Simulation summary

We ran r²SCAN on CuMnO2 in C2/m (+1.8% shear strain between [001] and [010]) (remark: not the ground state) and found that its highest spin magnetic moment among all atomic sites is 3.314 μB. As measured, CuMnO2 (C2/m) has an ordered moment of 3.03 μB (for Mn, roughly, at 4 K, by neutron diffraction, on a powder).
We ran r²SCAN on orthorhombic Pb4Hf2V2O13 in Imm2, #44 and found that its highest spin magnetic moment among all atomic sites is 0.000 μB.
When tetragonal manganese telluride in I-4m2, #119 is calculated with LDA, the highest spin magnetic moment among all atomic sites is 3.990 μB, the Hill shear modulus is 3.05 GPa, the Young's modulus E in the Hill approximation is 8.97 GPa, the Poisson's ratio (Hill) is 0.469, the longitudinal sound speed in the polycrystalline material is 3.053 km/s and the polycrystalline shear wave velocity is 0.741 km/s. Experimentally, MnTe (F-43m) has a Young's modulus of 34 GPa (film, nanoindentation on the). Experimentally, MnTe (NiAs type, P63/mmc) has an ordered moment of 5 μB (for Mn). Experimentally, MnTe (hexagonal, P63/mmc) has a longitudinal speed of sound of 3.42 km/s (82 K, in 40 kOe magnetic field) and a transverse speed of sound of 1.83 km/s (81 K, in 40 kOe magnetic field).
We ran HSEsol on orthorhombic ScBa2Ni3O7 in Pmmm, #47 (at 8 GPa) and found that its highest spin magnetic moment among all atomic sites is 1.347 μB.
We ran r²SCAN on MnSiN2 in Pna21 (spins alternating (001) planes) and found that its highest spin magnetic moment among all atomic sites is 3.933 μB and its energy difference ΔE with respect to the ferromagnetically initialised state is -136.6 meV per Mn atom.
We ran PBE+U on Cu2FeSiTe4 in Fmm2 (+1.6% biaxial strain in the (001) plane) and found that its highest spin magnetic moment among all atomic sites is 3.544 μB.
We ran PBE on trigonal MnHgS2 in P3m1, #156 (remark: not the ground state) and found that its highest spin magnetic moment among all atomic sites is 4.180 μB.
When tetragonal Gd5Pd2Cd in I4/mcm, #140 is calculated with PBE+U, the highest spin magnetic moment among all atomic sites is 7.070 μB.
We ran r²SCAN on an atomically thin sheet of CdMnCl4 (in-plane uniaxial ε = +2%, ⊥ shortest lattice translation) and found that its highest spin magnetic moment among all atomic sites is 4.426 μB.
When tetragonal WCrO6 in P4/mmm, #123 is calculated with r²SCAN (remark: doubtful), the highest spin magnetic moment among all atomic sites is 0.525 μB.
When tetragonal manganese tantalate in P4_2/mnm, #136 is calculated with PBE+U, the highest spin magnetic moment among all atomic sites is 4.476 μB.
We ran PBEsol on FeNbO4 in Cmmm (spins alternating (110) planes) and found that its highest spin magnetic moment among all atomic sites is 3.899 μB and its ΔE relative to the FM-initialized calculation is -63.30 meV per Fe atom.
When monoclinic Li2MnFeO4 in P2, #3 (ε_biax = -1.5% in the (001) plane, all other strains zero) is calculated with PBEsol, the highest spin magnetic moment among all atomic sites is 3.653 μB.
When an atomically thin sheet of copper(II) chromate is calculated with WC (remark: doubtful), the highest spin magnetic moment among all atomic sites is 0.242 μB.
We ran r²SCAN on ilmenite CoMnO3 and found that its highest spin magnetic moment among all atomic sites is 3.040 μB.
We ran LDA on monoclinic MnGeS2 in C2/m, #12 and found that its highest spin magnetic moment among all atomic sites is 4.304 μB.